## V₂MoCr [Fm3̄m], -0.75% axial strain in the [110] direction
MACE-MPA-0 (machine-learned potential) results
remark: without LO-TO splitting
highest zone-center phonon frequency: 266 cm-1

## Co₂PdSn₄ [R3̄m], (0001)-plane biaxial strain: +2.25%
PBEsol results
remark: without LO-TO splitting
highest zone-center phonon frequency: 212 cm-1

## MgYSn₂ [I4/mmm]
r²SCAN results
remark: without LO-TO splitting
highest zone-center phonon frequency: 228 cm-1

## AgAl₅ [Pmmm]
PBEsol results
remark: without LO-TO splitting
highest zone-center phonon frequency: 311 cm-1

## AuCuSb [F4̄3m], in the unit cell of AuSnSb
HSE06 results
remark: without LO-TO splitting
highest zone-center phonon frequency: 74 cm-1

## La₂PdCu [Amm2]
PET-OMAD-S (machine-learned potential) results
remark: doubtful: it relaxed to a cell whose proportions differ from the given one's by over 8%; without LO-TO splitting
highest zone-center phonon frequency: 163 cm-1

## HfO2 [Pca21], -1% biaxial strain in the (001) plane
PBEsol results
remark: without LO-TO splitting
highest zone-center phonon frequency: 741 cm-1
measured: unstrained HfO2 (P21/c): highest zone-centre phonon 773 cm⁻¹ (Raman scattering)

## CuAl2-type In₂Cu [I4/mcm]
HSE06 results
remark: without LO-TO splitting
highest zone-center phonon frequency: 169 cm-1

## HfPtS₄ [P3̄m1], (0001)-plane biaxial strain: -2%
SevenNet-0+D3(BJ) (machine-learned potential) results
remark: without LO-TO splitting
highest zone-center phonon frequency: 350 cm-1

## Pb₃Zn₂S₂Se₃ [R3m]
PET-OMat-S (machine-learned potential) results
remark: without LO-TO splitting
highest zone-center phonon frequency: 250 cm-1

## Rh2CdIn [P4/mmm]
HSE03 results
remark: without LO-TO splitting
highest zone-center phonon frequency: 193 cm-1

## Rb₄GaBr₅ [I4], in the unit cell of K₄GaBr₅
PET-OMat-S (machine-learned potential) results
remark: without LO-TO splitting
highest zone-center phonon frequency: 116 cm-1

## SrPdP [I41md]
HSE06 results
remark: without LO-TO splitting
highest zone-center phonon frequency: 301 cm-1

## NaIn2GaI4 [P2/m], +1.5% uniaxial strain along [001]
PBEsol results
remark: without LO-TO splitting
highest zone-center phonon frequency: 130 cm-1

## HgInI [F-43m]
vdW-DF2 results
remark: without LO-TO splitting
highest zone-center phonon frequency: 53 cm-1

## Cd₃Zn₂Se₂Te₃ [Imm2], (010)-plane biaxial strain: +2%
Stillinger-Weber (force field) results
remark: without LO-TO splitting
highest zone-center phonon frequency: 299 cm-1

## Ca₃SeC₃ [Cmmm], +1% axial strain in the [010] direction
r²SCAN results
remark: without LO-TO splitting
highest zone-center phonon frequency: 1665 cm-1

## Cd4SSe3 [R3m]
HSE06 results
remark: without LO-TO splitting
highest zone-center phonon frequency: 274 cm-1

## SrCaMgP₂ [Cmc2₁]
PET-MAD-S 1.6 (machine-learned potential) results
remark: without LO-TO splitting
highest zone-center phonon frequency: 349 cm-1

## ZrSi2C3 [Imm2], +1.5% uniaxial strain along [010]
PBEsol results
remark: without LO-TO splitting
highest zone-center phonon frequency: 790 cm-1

## Na3Hg2In3Te8 [P-4], at 1.5 GPa
r²SCAN results
remark: without LO-TO splitting
highest zone-center phonon frequency: 202 cm-1

## SnO [Pca2₁], external pressure of 4 GPa
LDA results
remark: without LO-TO splitting
highest zone-center phonon frequency: 463 cm-1

## Ta₂NbAl₉ [Fmmm]
MACE-MPA-0 (machine-learned potential) results
remark: without LO-TO splitting
highest zone-center phonon frequency: 379 cm-1

## SrSn₂Bi [P4/mmm]
r²SCAN results
remark: without LO-TO splitting
highest zone-center phonon frequency: 137 cm-1

## Hg6SSe2Te3 [P3m1]
PET-OMAD-S (machine-learned potential) results
remark: without LO-TO splitting
highest zone-center phonon frequency: 237 cm-1

## ZrNbSb [I4/mmm], (100)-plane biaxial strain: +1%
PET-MAD-S 1.6 (machine-learned potential) results
remark: without LO-TO splitting
highest zone-center phonon frequency: 219 cm-1

## Ru₂RhAl₃ [P4/mmm]
HSE06 results
remark: without LO-TO splitting
highest zone-center phonon frequency: 366 cm-1

## Cd₃HgS₂Te₂ [P3m1], external pressure of 6 GPa
Stillinger-Weber (force field) results
remark: without LO-TO splitting
highest zone-center phonon frequency: 381 cm-1

## cubic CsK₂Sb
r²SCAN results
remark: without LO-TO splitting
highest zone-center phonon frequency: 109 cm-1

## hcp Hf [P63/mmc], -1% biaxial strain in the (10-10) plane
PET-MAD-S 1.6 (machine-learned potential) results
remark: without LO-TO splitting
highest zone-center phonon frequency: 120 cm-1

## ScPt2Zn3 [P6/mmm], -0.5% biaxial strain in the (0001) plane
PBEsol results
remark: without LO-TO splitting
highest zone-center phonon frequency: 301 cm-1

## Sr₅MgS₆ [C2/m]
PBEsol results
remark: without LO-TO splitting
highest zone-center phonon frequency: 260 cm-1